First-principles data

B1 C1 Cu2 In2 Rh4 (I4/mmm) by DFT-PBEsol => average volume per atom 13.2 Å³/atom
Co4 Ni4 Pt1 (I4/mmm) by MACE-MPA-0 (machine-learned potential) => average volume per atom 11.5 Å³/atom
SC16 GaAs (Pa-3), +1.6% biaxial strain in the (001) plane by PET-OMat-S (machine-learned potential) => average volume per atom 22.5 Å³/atom [experimental value: unstrained GaAs (F-43m): volume = 22.59 Å³/atom (diffraction)]
Al2 Mn1 Ru3 (P4/mmm) by SevenNet-l3i5 (machine-learned potential) (remark: not the ground state) => average volume per atom 13.4 Å³/atom